First-principles data

[r2SCAN+rVV10] Bi5 Ni1 Rh4 in P-6m2: volume = 20.4 Å^3/atom
[r2SCAN+rVV10] Cd5 F5 H6 O7 Tl1 in P1: volume = 11.3 Å^3/atom
[r2SCAN+rVV10] Ga2 O5 Sn2 in Cccm: volume = 15.2 Å^3/atom
[r2SCAN+rVV10] Mo1 O8 V2 in C2/m: volume = 12.4 Å^3/atom [measured: Mo1 O8 V2 (Cmm2): volume 13.18 Å³/atom (diffraction)]
[r²SCAN] In2 N4 Si1 Zn1 in P2_1: volume = 12.8 Å^3/atom
[r²SCAN] Mo1 O6 Pd1 Ru1 in P312: volume = 10.8 Å^3/atom
[r²SCAN] B1 Ge1 Mn3 in Pm-3m: volume = 13.8 Å^3/atom
[r2SCAN+U] Co1 F6 Zn2 in C2: volume = 12.8 Å^3/atom
[PBEsol] Mg1 S4 Zn3 in C2: volume = 17.4 Å^3/atom
[r2SCANh] In2Te3 (indium sesquitelluride) in P6_122: volume = 37.5 Å^3/atom [measured: In2Te3 (F-43m): volume 35.18 Å³/atom (diffraction)]
[r2SCAN+rVV10] CoGeMo2Se6 in P1: volume = 21.5 Å^3/atom
[r²SCAN] Ba10 Ni5 O17 in C2/m: volume = 16.1 Å^3/atom